DFT results

CuO in P42/mmc, -2% uniaxial strain along [110]
functional: PBEsol
density of states N(E) averaged over approximately EF ± 0.2 eV: 0.561 states/eV per atom
Fermi-surface average of vF: 2.956 10⁵ m/s

TiSnSSe₃, 2D sheet, ε = +3% along the shortest lattice translation, zero transverse strain
functional: r2SCAN
density of states N(E) averaged over approximately EF ± 0.2 eV: 0.179 states/eV per atom
E_strained − E_unstrained: 5.826 meV/atom
uniaxial stress (tension positive): 1.633 N/m

Sn₂PbSi in P4̄m2
functional: TPSS
remark: doubtful
density of states N(E) averaged over approximately EF ± 0.2 eV: 0.130 states/eV per atom

hexagonal ReB₂, under 3 GPa pressure
functional: PBEsol
density of states N(E) averaged over approximately EF ± 0.2 eV: 0.210 states/eV per atom

corundum-type Ti2O3 in R-3c
functional: LDA
remark: doubtful
density of states N(E) averaged over approximately EF ± 0.2 eV: 0.429 states/eV per atom

Au in Fm-3m
functional: r2SCAN
density of states N(E) averaged over approximately EF ± 0.2 eV: 0.270 states/eV per atom
Fermi-surface average of vF: 14.26 10⁵ m/s
arithmetic mean of the Voigt and Reuss shear moduli: 18.34 GPa
VRH Young's modulus: 52.92 GPa
elastic tensor component C11: 168.7 GPa
elastic tensor component C12: 147.1 GPa
experimental value: shear modulus 28.5 GPa (fcc), Young's modulus 81 GPa (fcc), C11 186 GPa (fcc), C12 157 GPa (single crystal, 298 K, adiabatic)

TiMoAl in P3m1, fixed TiCoAl cell
functional: revTPSS
density of states N(E) averaged over approximately EF ± 0.2 eV: 1.102 states/eV per atom
Fermi-surface average of vF: 2.347 10⁵ m/s

CrCo₂ in I4/mmm
functional: rSCAN
density of states N(E) averaged over approximately EF ± 0.2 eV: 1.338 states/eV per atom
Fermi-surface average of vF: 2.815 10⁵ m/s

B2 NiSi in Pm3̄m
functional: PBEsol
density of states N(E) averaged over approximately EF ± 0.2 eV: 0.286 states/eV per atom

ordered Nb₀.₅Ta₀.₅ in P4/mmm
functional: LDA
density of states N(E) averaged over approximately EF ± 0.2 eV: 1.119 states/eV per atom
Fermi-surface average of vF: 5.847 10⁵ m/s

In₂O in Pn3̄m
functional: MS2
density of states N(E) averaged over approximately EF ± 0.2 eV: 0.478 states/eV per atom

Hf3V2N5 in Immm
functional: MS2
density of states N(E) averaged over approximately EF ± 0.2 eV: 0.302 states/eV per atom
near-EF spin polarization: 32.27 %
maximum spin magnetic moment on a single atom: 1.909 μB

hcp Y in P63/mmc, at 1.5 GPa
functional: r2SCAN
density of states N(E) averaged over approximately EF ± 0.2 eV: 1.776 states/eV per atom

HfAuGa in P6̄m2, (0001) biaxial strain, ε = +3%
functional: PBEsol
density of states N(E) averaged over approximately EF ± 0.2 eV: 0.471 states/eV per atom

TaRuAgCo in Pmmm
functional: LDA
density of states N(E) averaged over approximately EF ± 0.2 eV: 0.760 states/eV per atom
Fermi-surface average of vF: 2.635 10⁵ m/s
near-EF spin polarization: -49.28 %
maximum spin magnetic moment on a single atom: 0.584 μB

PbSi₅ in P3m1, [0001] axis strained uniaxially by +1.2%
functional: PBE
density of states N(E) averaged over approximately EF ± 0.2 eV: 0.162 states/eV per atom

Au3In2Ag in C2/m, at 4 GPa
functional: rev-vdW-DF2
remark: doubtful: it relaxed to a cell whose proportions differ from the given one's by over 8%
density of states N(E) averaged over approximately EF ± 0.2 eV: 0.272 states/eV per atom

LaPd2Ga3 in P6/mmm, -1.2% biaxial strain in the (10-10) plane
functional: PBE
density of states N(E) averaged over approximately EF ± 0.2 eV: 0.416 states/eV per atom
E_strained − E_unstrained: 3.362 meV/atom
direction-averaged in-plane stress σip (positive for tension): -2.346 GPa

AlB2-type HfB₂ in P6/mmm, [0001] axis strained uniaxially by -0.8%
functional: PBEsol
density of states N(E) averaged over approximately EF ± 0.2 eV: 0.101 states/eV per atom
E_strained − E_unstrained: 0.898 meV/atom
uniaxial stress σ (positive in tension): -3.496 GPa

RhAl in P3m1
functional: PBEsol
density of states N(E) averaged over approximately EF ± 0.2 eV: 0.705 states/eV per atom
Fermi-surface average of vF: 4.577 10⁵ m/s
intraband plasma frequency ωp (isotropic average): 5.964 eV
Drude plasma frequency for light polarized in the basal plane: 6.807 eV
Drude plasma energy ħω_p along the c axis: 3.748 eV
direction-averaged ρλ: 7.698 10⁻¹⁶ Ω m²

Y₂RuFeSi₂ in P4̄m2
functional: PBEsol
density of states N(E) averaged over approximately EF ± 0.2 eV: 0.833 states/eV per atom

TiReS₄ in P6̄m2
functional: LDA
density of states N(E) averaged over approximately EF ± 0.2 eV: 0.705 states/eV per atom

antiperovskite MgCo₃C
functional: PBEsol
density of states N(E) averaged over approximately EF ± 0.2 eV: 0.694 states/eV per atom
near-EF spin polarization: -52.27 %
arithmetic mean of the Voigt and Reuss shear moduli: 125.3 GPa
VRH Young's modulus: 315.7 GPa
elastic tensor component C11: 443.4 GPa
elastic tensor component C12: 106.4 GPa

RuCoSi₄ in R3̄m, under 1.5 GPa pressure
functional: WC
density of states N(E) averaged over approximately EF ± 0.2 eV: 0.298 states/eV per atom

TaW₂MoP₄ in Pmm2, [100] axis strained uniaxially by +1%
functional: LDA
density of states N(E) averaged over approximately EF ± 0.2 eV: 0.404 states/eV per atom

Sr2HfTaO6 in P4/mmm, +4.5% shear strain between [001] and [110]
functional: PBE
density of states N(E) averaged over approximately EF ± 0.2 eV: 0.209 states/eV per atom
E_strained − E_unstrained: 5.256 meV/atom
shear stress σs: 2.727 GPa

PtNi₃ in P2/m
functional: LAK
density of states N(E) averaged over approximately EF ± 0.2 eV: 0.816 states/eV per atom
Fermi-surface average of vF: 3.845 10⁵ m/s
near-EF spin polarization: -64.88 %
maximum spin magnetic moment on a single atom: 0.949 μB

ordered W₀.₅Mo₁.₅N in Imm2, (100) biaxial strain, ε = -0.8%
functional: PBE
density of states N(E) averaged over approximately EF ± 0.2 eV: 0.566 states/eV per atom
E_strained − E_unstrained: 3.210 meV/atom
direction-averaged in-plane stress σip (positive for tension): -5.141 GPa

ReWS₄ in P6̄m2, fixed TaWS₄ cell
functional: r2SCAN+rVV10
density of states N(E) averaged over approximately EF ± 0.2 eV: 0.354 states/eV per atom
near-EF spin polarization: 70.20 %
maximum spin magnetic moment on a single atom: 0.785 μB

awaruite (Ni₃Fe)
functional: PBEsol
density of states N(E) averaged over approximately EF ± 0.2 eV: 0.748 states/eV per atom
Fermi-surface average of vF: 3.184 10⁵ m/s
near-EF spin polarization: -59.90 %
maximum spin magnetic moment on a single atom: 2.832 μB
experimental value: ordered moment 2.97 μB (for Fe, neutron diffraction)

cubic Laves phase YAl₂
functional: WC
density of states N(E) averaged over approximately EF ± 0.2 eV: 0.642 states/eV per atom

PdSi in P213
functional: PBE
density of states N(E) averaged over approximately EF ± 0.2 eV: 0.330 states/eV per atom